{"formula": "Al1 N4 Y3", "sg": "No. 166", "xc": "WC", "volume [Å³ per atom]": 13}
{"formula": "H2CdO2", "sg": "Cm", "lab value": "volume 9.85 Å³/atom (diffraction)", "xc": "PET-OMAD-S (machine-learned potential)", "volume [Å³ per atom]": 10}
{"formula": "Au1 Cu3 Ge4", "sg": "No. 10", "xc": "GGA-PBE", "volume [Å³ per atom]": 17}
{"formula": "Co2 Cu3 Ni3", "sg": "No. 99", "case": "+2% equibiaxial strain in (110)", "xc": "GGA-PBEsol", "volume [Å³ per atom]": 11}
{"formula": "O6 Pb1 Sr1 Ti2", "sg": "No. 123", "case": "+1.5% equibiaxial strain in (001)", "xc": "GGA-PBE", "volume [Å³ per atom]": 13}
{"formula": "SiC", "sg": "Imm2", "lab value": "SiC (R3m): volume 10.33 Å³/atom (diffraction)", "xc": "PET-MAD-S 1.6 (machine-learned potential)", "volume [Å³ per atom]": 11}
{"formula": "Al2 B1 Ga1 P4", "sg": "No. 6", "case": "+1% equibiaxial strain in (001)", "xc": "MACE-MPA-0 (machine-learned potential)", "volume [Å³ per atom]": 19}
{"formula": "Hf2 Mo1 S8 Sn1", "sg": "No. 156", "xc": "PBE+D3(BJ)", "volume [Å³ per atom]": 21}
{"formula": "Nb1 O6 Pb2 Sn1", "sg": "No. 123", "xc": "SevenNet-0 (machine-learned potential)", "volume [Å³ per atom]": 14}
{"formula": "Al2 In1 P3", "sg": "No. 156", "case": "uniaxial strain ∥ [11̄00]: +1%", "xc": "AM05", "volume [Å³ per atom]": 22}
{"formula": "NbAlN2", "sg": "P-3m1", "case": "-2.4% biaxial strain in the (0001) plane", "xc": "MACE-MPA-0 (machine-learned potential)", "volume [Å³ per atom]": 10}
{"formula": "Ag1 Ir1 Mo4 Pt2", "sg": "No. 25", "xc": "r²SCAN", "volume [Å³ per atom]": 15}
{"formula": "CuIn2", "sg": "Fm-3m", "xc": "GGA-PBEsol", "volume [Å³ per atom]": 20}
{"formula": "LiBS2", "sg": "P3m1", "case": "-1% uniaxial strain along [0001]", "xc": "SevenNet-l3i5 (machine-learned potential)", "volume [Å³ per atom]": 15}
{"formula": "Cu1 Ga1 S5 Sb2", "sg": "No. 156", "xc": "rVV10", "volume [Å³ per atom]": 21}
{"formula": "O6 Pb2 Sn1 Ti1", "sg": "No. 87", "case": "-1% equibiaxial strain in (100)", "xc": "PET-MAD-S 1.6 (machine-learned potential)", "volume [Å³ per atom]": 13}
{"formula": "Al1 In2 P2 Sb1", "sg": "No. 44", "case": "-3% equibiaxial strain in (001)", "xc": "WC", "volume [Å³ per atom]": 26}
{"formula": "Cu1 O4 Zn3", "sg": "No. 8", "xc": "GGA-PBEsol", "volume [Å³ per atom]": 12}
{"formula": "Cr1 Fe1 Rh2", "sg": "No. 47", "xc": "SevenNet-0 (machine-learned potential)", "remark": "doubtful: it relaxed to a cell whose proportions differ from the given one's by over 8%", "volume [Å³ per atom]": 14}
{"formula": "K2 Mo1 O6 Zr1", "sg": "No. 123", "case": "at p = 2 GPa", "xc": "r²SCAN", "volume [Å³ per atom]": 13}
{"formula": "Hf1 Se4 Zr1", "sg": "No. 11", "xc": "GGA-PBE", "volume [Å³ per atom]": 24}
{"formula": "Y2RuAlO6", "sg": "Fm-3m", "xc": "PET-OMat-S (machine-learned potential)", "volume [Å³ per atom]": 11}
{"formula": "disodium peroxide", "sg": "No. 71", "case": "-2.4% equibiaxial strain in (010)", "lab value": "unstrained NaO (P-62m): volume 12.48 Å³/atom (diffraction)", "xc": "PET-MAD-S 1.6+D3(BJ) (machine-learned potential)", "volume [Å³ per atom]": 12}
{"formula": "Al1 Li1 Mn4 Se8", "sg": "No. 216", "xc": "r²SCAN", "remark": "not the ground state", "volume [Å³ per atom]": 22}
{"formula": "NiCu", "sg": "P-6m2", "case": "-2% biaxial strain in the (0001) plane", "xc": "PET-OMat-S (machine-learned potential)", "volume [Å³ per atom]": 11}
{"formula": "In1 Sb1 Se1 Te2", "sg": "No. 12", "xc": "LDA", "volume [Å³ per atom]": 29}
{"formula": "CsCl-type PdMg", "sg": "Pm-3m", "lab value": "volume 15.19 Å³/atom (diffraction)", "xc": "SevenNet-l3i5 (machine-learned potential)", "volume [Å³ per atom]": 16}
{"formula": "TaCuAl10", "sg": "R-3", "case": "+2% uniaxial strain along [0001]", "xc": "EAM (force field)", "volume [Å³ per atom]": 17}
{"formula": "Co1 Ge1 Pt1 Si1", "sg": "No. 4", "case": "uniaxial strain ∥ [100]: +2.4%", "xc": "r²SCAN", "volume [Å³ per atom]": 14}
{"formula": "germanium(IV) oxide", "sg": "No. 194", "lab value": "GeO2 (P42/mnm): volume 9.20 Å³/atom (diffraction)", "xc": "GGA-PBEsol", "volume [Å³ per atom]": 21}
{"formula": "C4 Hf1 Zr3", "sg": "No. 12", "xc": "r²SCAN", "volume [Å³ per atom]": 13}
{"formula": "Pt2NCl", "sg": "P-4m2", "case": "-0.8% biaxial strain in the (001) plane", "xc": "GGA-PBE", "volume [Å³ per atom]": 16}